First-principles data

| formula | space group | case | method | remark | result | experiment |
|---|---|---|---|---|---|---|
| TiSiC2 | P3m1 | - | LAK | - | orientationally averaged effective hole mass (harmonic average) 0.664 m_0 | - |
| SrCaNb2O6 | P4/mmm | - | PBE | - | formation energy -2.8 eV per atom | - |
| Cd2PbSSe2 | P-3m1 | (0001)-plane biaxial strain: +1.2% | WC | - | calculated electronic band gap 0.2 eV | - |
| In4P3As | P-4m2 | - | r2SCAN | - | calculated smallest direct gap 0.767 eV | - |
| Ni4AuAgSn4 intermetallic | Pm | - | LDA | - | average nearest-neighbor distance at the 11-coordinate Ni site 2.671 Å | - |
| Pb2ZrTiO6 (lead zirconium titanium oxide) | P4mm | +1% [100] uniaxial strain | PBE | - | average volume per atom 14 Å³ per atom | - |
| GeSi2 | C2/m | (001)-plane biaxial strain: -3% | PBEsol | - | average volume per atom 20 Å³ per atom | - |
| Mn3Ir2Al3 | P-6m2 | - | r2SCAN | - | average DOS within approximately ±0.2 eV of the Fermi level 0.286 states/eV per atom; electron spin polarization in an energy window around EF 60.52 %; largest atomic spin magnetic moment 3.886 μ_B | - |
| ZnCdSeTe | P3m1 | - | LDA | - | lowest optical-branch frequency at the BZ center (negative for an imaginary mode) 32.55 1/cm | - |
| SrPbHf2O6 | P4/mmm | - | r2SCAN | doubtful | formation energy -3.3 eV per atom | - |
| PtZrSb2Cl2 | P2/m | using the ZrPtAs2Cl2 cell parameters | PBE | - | average distance from each atom to its closest neighbor 2.549 Å; average nearest-neighbor distance at the 4-coordinate Sb site 2.674 Å | - |
| SnC7 (tin carbide) | P-43m | - | HSE06@PBE | - | calculated electronic band gap 2.4 eV | - |
| TaHf2C2N | P-3m1 | - | PBEsol | - | ρ0λ along c 16.65 10⁻¹⁶ Ω m² | - |
| Rb2HgF4 (rubidium mercury fluoride) | I4/mmm | P = 2 GPa | PBEsol | - | average volume per atom 20 Å³ per atom | - |
| SrCaRu2O6 (strontium calcium ruthenium oxide) | I-42m | (001)-plane biaxial strain: +3% | PBEsol | doubtful | net magnetization 0.0 μB per atom | - |
| IrPt2NiSi4 (iridium platinum nickel silicide) | Pm | (010)-plane biaxial strain: -0.5% | SevenNet-0 (machine-learned potential) | - | average volume per atom 14 Å³ per atom | - |
| RuSbS | P2_1/c | +0.75% [010] uniaxial strain | PBEsol | doubtful | electron band mass 0.65 m_0 | - |
| GeSi2O6 | C222 | at 8 GPa | PBE | - | unit-cell parameter a 5.071 Å; lattice parameter b 8.751 Å; c 5.655 Å; mass density 2.975 g/cc; average distance from each atom to its closest neighbor 1.617 Å; ΔV/V0 -6.399 % | - |
| LiNbO3 (lithium niobium oxide) | C2/m | - | PBEsol | - | calculated electronic band gap 3.6 eV | LiNbO3 (R3c): band gap = 4.0 eV (approximate value) |
| SMoO6 | P42_12 | - | MACE-MPA-0 (machine-learned potential) | - | average volume per atom 15 Å³ per atom | SMoO6 (C2/c): volume = 14.02 Å³/atom (diffraction) |
| ZrSiC2 | P63mc | - | r2SCAN | - | elastic modulus C13 93.36 GPa; elastic modulus C33 365.9 GPa; elastic modulus C44 6.31 GPa; Poisson's ratio from the Hill-averaged bulk and shear moduli 0.422 | - |
| PbSnSe2 | R-3m | - | PET-OMAD-S (machine-learned potential) | without LO-TO splitting | highest-frequency Γ mode without LO–TO splitting 137 1/cm | - |
| Bi2Te3 (bismuth telluride) | - | 2D sheet | LDA | - | ionization potential (IP) 5.5 eV | - |
| GeHgSTe | P4/mmm | - | PBEsol | - | average DOS within approximately ±0.2 eV of the Fermi level 0.259 states/eV per atom; mean Fermi velocity ⟨vF⟩ 7.168 10⁵ m/s | - |
| cubic ZnKF3 | - | -2.25% [001] uniaxial strain | PET-OMat-S (machine-learned potential) | - | E_strained − E_unstrained 2.256 meV per atom; uniaxial stress (+ tensile, − compressive) -2.311 GPa | - |
| TiMo | Cmmm | -1.6% uniaxial strain along [010] | PBE | without LO-TO splitting | highest-frequency Γ mode without LO–TO splitting 230 1/cm | - |
| ZrTaSiPb | Pmmm | P = 12 GPa | PBE | - | unit-cell parameter a 3.774 Å; lattice parameter b 4.794 Å; c 8.150 Å; mass density 11.43 g/cc; average distance from each atom to its closest neighbor 2.764 Å; average nearest-neighbor distance at the 12-coordinate Pb site 2.991 Å | - |
| NaMg intermetallic | Pmmn | - | PBEsol | - | lowest optical-branch frequency at the BZ center (negative for an imaginary mode) 70.50 1/cm | - |
| Mn2SeTe | P2/m | +3% [001] uniaxial strain | r2SCAN | - | net magnetization 0.0 μB per atom | - |
| NbFeS2Te2 | P-6m2 | - | LDA | - | average DOS within approximately ±0.2 eV of the Fermi level 1.022 states/eV per atom; electron spin polarization in an energy window around EF -7.34 %; largest atomic spin magnetic moment 1.019 μ_B | - |
| HgGeTe2 | - | 2D sheet, in-plane εxx = εyy = +2.4% | HSE06 | doubtful | conduction band minimum below the vacuum level 4.9 eV | - |
| Fe2CaGeO6 | C2 | - | PBE+U | - | formation energy -2.2 eV per atom | - |